Compound & Symmetry & Method & Remark & Total magnetic moment per atom [μB per atom] & experimental value \\
\hline
ZrCu$_{2}$Te$_{3}$ & C2/m, no. 12 & r2SCAN+rVV10 & - & 0.0 & - \\
Pd$_{12}$La$_{2}$As$_{7}$ & P-3, no. 147 & r2SCAN meta-GGA & - & 0.0 & - \\
γ-V$_{2}$CoO$_{6}$ & P-1, no. 2 & r2SCAN+U & the magnetic order is undecided & 0.3 & saturation moment per atom = 0.3222 μB (powder, in a saturating field, 2 K, magnetisation isotherm) \\
SnInNi$_{3}$Se$_{2}$ & R-3m, no. 166 & r2SCAN+rVV10 & - & 0.0 & - \\
Sn$_{3}$SrSe$_{4}$ & Pm, no. 6 & r2SCAN+rVV10 & - & 0.0 & - \\
Pt$_{3}$TiSc$_{2}$ & P4/mmm, no. 123 & revTPSS & - & 0.0 & - \\
Chevrel-phase Mo$_{6}$NdS$_{8}$ & - & r2SCAN+rVV10 & 4f moments left out & 0.0 & - \\
ZnHf & Pm-3m, no. 221 & r2SCAN+rVV10 & - & 0.0 & - \\
VTi$_{6}$O$_{12}$ & P1, no. 1 & r2SCAN+U & - & 0.3 & - \\
Fe5SiB2 & I4/mcm & r2SCAN meta-GGA & - & 1.4 & net moment = 1.13 μB/atom (at 5 K, from the magnetisation in 5 T, on a polycrystal) \\
CaBi2O6 & P-31m & HSE06 hybrid DFT & - & 0.0 & - \\
InSbSe$_{4}$ & P2/m, no. 10 & r2SCAN+rVV10 & - & 0.0 & - \\
L-Mg$_{2}$NF & - & optB86b-vdW & - & 0.0 & - \\
Ta$_{2}$ThO$_{7}$ & Imma, no. 74 & r2SCAN+rVV10 & - & 0.0 & - \\
ordered AgAlTe$_{1.5}$S$_{0.5}$ & C2, no. 5 & r2SCAN meta-GGA & - & 0.0 & - \\
TlTiTaO5 & Pnma & r2SCANh & - & 0.0 & - \\